Computed values

Task: estimate the r²SCAN result for hexagonal Sr2MgAl3 in No. 194.
Answer: share of sunlight that a flat surface absorbs 35 %, plasmonic quality −ε1/ε2 at 300 nm 0.60, reflectance at 300 nm 54 % and transmittance of daylight through a film 10 nm thick 27 %

Task: estimate the r²SCAN result for monoclinic CaGa2Ge2O8 in No. 14.
Answer: net magnetic moment 0.0 μB per atom

Task: estimate the r²SCAN result for orthorhombic GeAs2 in No. 62.
Answer: formation energy 0.0 eV per atom

Q: What does r2SCAN+rVV10 give for LiBeBr3 in C2221?
A: The density is 3.40 g/cm³, the energy above competing phases is 17 meV/atom and the cohesive energy is 3.36 eV/atom.

Task: estimate the G0W0 from r2SCAN result for Cd(HCO2)(OH) in Pmn21 (start: r²SCAN).
Answer: least direct gap by G0W0 from r2SCAN 5.90 eV and excess of the least direct gap over the band gap by G0W0 from r2SCAN 0.00 eV

In the lab, CsBr3 (Pnma) shows a formation enthalpy of -432.6 kJ/mol, or -1.121 eV/atom (298.15 K, National Bureau of Standards evaluation of measurements).
Q: What does r2SCAN+rVV10 give for CsBr3 in Pnma (no spin)?
A: The formation energy is -1.1 eV per atom.

Q: What does GGA-PBEsol give for Cs2Na3(CN2)2(N3) in Fmm2 (remark: without LO-TO splitting)?
A: The highest zone-center phonon frequency is 2139 cm⁻¹.

Task: estimate the r2SCAN+D3 result for Lu2OH2I2 in R3m.
Answer: volume 19 Å³ per atom

Q: What does r²SCAN give for Zr5Rh3S in P63/mcm?
A: The density is 7.98 g/cm³, the energy above competing phases is 77 meV/atom, the cohesive energy is 6.23 eV/atom and the states at Fermi level is 0.68 per eV per atom.

As measured, TeO2 (P41212) has a band gap of 3.58 eV (powder, 295 K, diffuse reflectance).
Task: estimate the DD-r2SCANH with spin-orbit coupling result for gamma-TeO2 in P212121.
Answer: theoretical band gap 5.2 eV

Experimentally, CuCoO2 (R-3m) has a volume of 10.05 Å³/atom (diffraction).
Task: estimate the r2SCAN+U result for CuCoO2 in C2/m.
Answer: volume 10 Å³ per atom

In experiments on InF3 (R-3c), the formation enthalpy is -1189 kJ/mol, or -3.081 eV/atom.
Q: What does r²SCAN give for InF3 in R-3c?
A: The formation energy is -2.8 eV per atom.

Task: estimate the r²SCAN result for tetragonal Sc2Rh5GaB2 in No. 127.
Answer: net magnetic moment 0.0 μB per atom

Task: estimate the GGA-PBEsol result for Ti4CuInC2 in P-6m2.
Answer: volume 14 Å³ per atom

Task: estimate the r²SCAN result for cubic CaYIr4 in No. 216.
Answer: formation energy -0.7 eV per atom

Task: estimate the r2SCAN+rVV10 result for hexagonal RbNaSeO3 in No. 186.
Answer: formation energy -1.6 eV per atom